First-principles data

crystal, symmetry, case, functional, calculated lowest direct bandgap [eV], experiment
AlBAs2, R3m, -, hybrid DFT (HSE06), 1.403, -
In3Ga2P4Sb, R3m, "(11-20) surface, 4.1 Å film", N12-SX, 2.454, -
BiSb2GaTe6, Cm, -, HSE03, 0.622, -
Mg2ZnTe3, Cc, "(010) slab, t_film = 6.7 Å", HSEsol, 2.821, -
Ga3Al2P4Sb, Imm2, "(010) slab, t_film = 4.0 Å", MVS, 1.702, -
Ba2Hf3O8, C2/m, -, AM05, 4.249, -
SrTlO2Br, P21/m, "(010) slab, t_film = 6.5 Å", hybrid DFT (HSE06), 3.497, -
bismuth tantalate, Cm, -, DFT-PBEsol, 3.204, "BiTaO4 (P-1): band gap = 2.77 eV (powder, UV-visible diffuse reflectance)"